First-principles data

We ran DFT (PBEsol) on rutile hafnium oxide (+1% biaxial strain in the (001) plane) and found that its atomic volume is 13 Å³ per atom. In experiments on unstrained HfO2 (P21/c), the volume is 11.53 Å³/atom (diffraction).

When NaAgLiRhH6 (F-43m) is calculated with DFT-LDA, the atomic volume is 8 Å³ per atom.

When In₅NP₃As (Imm2) (-3% uniaxial strain along [100], other dimensions held) is calculated with SevenNet-l3i5 (machine-learned potential) (remark: without LO-TO splitting), the highest optical phonon frequency at Γ is 400 cm-1.

We ran HSE06+D3(BJ) on SnPtSSe₃ (P3m1) and found that its atomic volume is 21 Å³ per atom.

When TiSe (P-6m2) is calculated with hybrid DFT (HSE06) (remark: without LO-TO splitting), the highest optical phonon frequency at Γ is 300 cm-1.

When Na₄Br₂IClF₄ (Amm2) is calculated with DFT (PBEsol), the formation energy from the elements is -1.8 eV atom⁻¹.

When In₆NP₂As₃ (P3m1) (+2% biaxial strain in the (0001) plane, other dimensions held) is calculated with DFT (r2SCAN) (remark: without LO-TO splitting), the highest optical phonon frequency at Γ is 492 cm-1.

When Hg₃SSe₂ (I4̄m2) is calculated with DFT (r2SCAN), the mass density is 7.730 g/cm^3, the average nearest-neighbor distance is 2.627 Å, the cell parameter a is 4.316 Å, the cell parameter along the c axis is 18.26 Å and the mean bond length between the Hg site and its 4 nearest neighbours is 2.641 Å.